Computed values

SnSeTe (P3̄m1) by r2SCAN+D3(BJ) → calculated electronic band gap 0.00 eV
Sn₃SSe₅ (P3m1), -1.5% [0001] uniaxial strain by HSEsol → calculated electronic band gap 0.99 eV; vs measured: unstrained Sn3SSe5 (alloy, P-3m1): optical gap = 1.41 eV (300 K, piezoreflectance)
Co₂GdSi₂ (I4/mmm), +2.4% [001] uniaxial strain by PBE → electronic DOS in a window of about ±0.2 eV centered on the Fermi energy 0.552 states/eV per atom, spin polarisation near the Fermi level 4.93 %, maximum atom-resolved spin moment 6.797 μB, E_strain 3.928 meV per atom, uniaxial tensile stress (negative in compression) 3.684 GPa
MgHgF4 (Cmmm), +1.6% biaxial strain in the (100) plane, other dimensions held by PBE → E_strain 3.967 meV per atom, avg. in-plane stress (+ = tension) 3.244 GPa
SrPbP (P-6m2) by PBEsol → electronic DOS in a window of about ±0.2 eV centered on the Fermi energy 0.367 states/eV per atom, mean magnitude of the group velocity on the Fermi surface 6.380 10⁵ m/s
Zr4Se3S (Pm-3m) by PBE (remark: without LO-TO splitting) → maximum zone-center phonon frequency (no LO-TO splitting) 224 cm-1
LiO₄Cl, nanosheet by PBEsol → mean distance to the closest neighbouring atom 1.548 Å, geometric thickness (center to center of the outermost atoms) 1.695 Å, a-axis length 4.257 Å, average Cl-site bond length (4 nearest neighbors) 1.455 Å
2H-SiC, +1% [0001] uniaxial strain by WC → calculated direct band gap 3.921 eV; vs measured: unstrained SiC (3C, F-43m): smallest direct gap = 6.0 eV (298 K)
Ni₆PtFe (Pmm2), ε_biax = -1% in the (010) plane by MACE-MPA-0 (machine-learned potential) → volume 11.6 A^3/atom
H₃ScO₃ (P2₁/c) by PBE+D3(BJ) → calculated direct band gap 5.059 eV
ZnTe (F4̄3m), ε_biax = +3% in the (001) plane by PBEsol → E_strain 8.582 meV per atom
Al₇Ni₅Co₂ (P2/m) by MEAM (force field) → bulk modulus B 158 GPa
Cd2ZnCl6, sheet by HSE06@PBE → calculated direct band gap 5.309 eV
Mo₂WTiSe₆Te₂ (Cm), ε_biax = -0.5% in the (100) plane by r2SCAN+rVV10 → calculated electronic band gap 0.00 eV
NbSe₂, nanosheet by r2SCAN (remark: without LO-TO splitting) → maximum zone-center phonon frequency (no LO-TO splitting) 295 cm-1
AlBP2 (P3m1), +1% biaxial strain in the (0001) plane by r2SCAN → me* 0.40 mₑ
Nb₃Zr₂C₂N₃ (R3m), under 6 GPa pressure by r2SCAN → relative volume change -2.042 %
Mn₂OS (R3̄m) by PBEsol → total magnetic moment per atom 0.00 Bohr magnetons per atom
zinc-blende TaN by optB88-vdW → volume 13.3 A^3/atom; vs measured: TaN (P6/mmm): volume = 11.28 Å³/atom (diffraction)
Sc3InN4 (R-3m) by PET-MAD-S 1.6 (machine-learned potential) → volume 11.6 A^3/atom
Ga4Se3S (P3m1), +1.2% shear strain between [11-20] and [0001] by HSE06@PBE → calculated electronic band gap 1.75 eV
TiZrO₄ (P4/mmm) by PBE → volume 10.3 A^3/atom
Al₂GaInSe₆ (Pm) by MACE-MPA-0 (machine-learned potential) → lowest Γ-point phonon frequency excluding acoustic modes (imaginary reported as negative) 27.64 cm-1
Al₂GaBAs₄ (Cm), +1.6% [100] uniaxial strain by PBEsol (remark: doubtful: the gap is so narrow that the bands may be inverted) → me* 0.18 mₑ
MnFeCo6 (P4/mmm) by PET-OMat-S (machine-learned potential) → elastic modulus C44 126.1 GPa, Hill-averaged Poisson ratio 0.156, longitudinal wave speed cL in a polycrystal 4.803 km/s, polycrystalline transverse sound velocity 3.065 km/s, Debye temperature ΘD from the average sound velocity 451.5 K
θ-CuGa2 (P4/mmm) by PET-OMat-S (machine-learned potential) → volume 15.8 A^3/atom; vs measured: volume = 15.59 Å³/atom (diffraction)
GaTlSeTe (P4₂/mcm) by PBEsol → ρ 7.261 g/cc, mean distance to the closest neighbouring atom 2.731 Å, a-axis length 8.191 Å, unit cell dimension c 6.554 Å
TaCo₃Li₂O₈ (R3̄m) by PBE → lowest Γ-point phonon frequency excluding acoustic modes (imaginary reported as negative) 53.27 cm-1
Al₂PAs (P3m1) by PBE → volume 22.2 A^3/atom
HgZn3S2Se2 (Cm), -0.75% uniaxial strain along [100] by HSE06@PBE → calculated direct band gap 1.427 eV
Ga₄TeSeS₂ (P3m1) by HSE06@PBE → calculated direct band gap 0.942 eV
WVS4, sheet, +1.5% biaxial strain in its plane by PBE → work function 5.89 eV